With DFT-r2SCAN, we obtain for Y₃MnO₆ (Cmc2₁) a net magnetization of 0.40 μB/atom. With optB88-vdW, we obtain for TiHf (Pmm2) (uniaxial strain ∥ [100]: +2%) a density of states within about 0.2 eV of the Fermi energy of 0.930 states/eV per atom. With MS2, we obtain for Cd₃ZnSe₄ (Pm) (uniaxial strain ∥ [100]: +2.4%) a computed smallest valence-to-conduction band gap at the same k-point of 0.905 eV. With DFT-PBEsol, we obtain for CoAg (Pm3̄m) a calculated density of 10.18 g/cm3, an average nearest-neighbour interatomic distance of 2.605 Å, an a-axis length of 3.008 Å and an Ag-site bond length averaged over the 8 nearest neighbours of 2.605 Å. Calculations on fcc copper with DFT-r2SCAN yield a density of states within about 0.2 eV of the Fermi energy of 0.283 states/eV per atom, an average Fermi velocity of 11.51 10⁵ m/s, a shear modulus (VRH average) of 56.88 GPa, a Hill-averaged Young's modulus of 152.7 GPa, a c11 of 199.5 GPa and a c12 of 142.3 GPa. As measured, it has a shear modulus of 45 GPa (fcc), a Young's modulus of 130 GPa (fcc, 298 K), a C11 of 168.4 GPa (single crystal, 300 K, adiabatic) and a C12 of 121.4 GPa (cubic, single crystal, 298 K). With DFT-PBEsol, we obtain for sodium bismuth sulfide (Cccm) a shear modulus (VRH average) of 28.83 GPa, a Hill-averaged Young's modulus of 72.06 GPa, a highest zone-center phonon frequency of the computed cell of 262.1 1/cm and a ΔE vs. I41/amd order of -9.469 meV atom⁻¹. With DFT-PBE, we obtain for Sc₂InAlN₄ (C2/m) (uniaxial strain ∥ [100]: +1.6%) (remark: doubtful: the k-points may have missed a band edge, or a crossing of bands) a hole effective mass (harmonic mean over directions) of 0.661 m_0. Calculations on CuPt-ordered GaInAs2 (R3m) with MACE-MPA-0 (machine-learned potential) (remark: without LO-TO splitting) yield an ω_max(Γ) of 238 1/cm. With DFT-PBE, we obtain for ScGaBi₂O₆ (R3) (uniaxial strain ∥ [112̄0]: +1.6%) a V/N of 13.4 Å3/atom. Calculations on 3R-copper indium oxide with DFT-PBEsol yield an a-axis length of 3.309 Å, a c lattice constant of 17.26 Å, a calculated density of 6.404 g/cm3, an average nearest-neighbour interatomic distance of 1.910 Å, a shortest In–neighbor distance in the first coordination shell of 2.183 Å and a distance from In to its farthest first-shell neighbor of 2.183 Å. As measured, it has a = 3.29, c = 17.39 Å (3-layer polytype, powder). With DFT-PBEsol, we obtain for SnBiSbSe₄ (R3m) (uniaxial strain ∥ [0001]: +1%) a computed E_gap of 0.00 eV. With mBJ, we obtain for In5AlN6 (R3) a computed E_gap of 1.20 eV.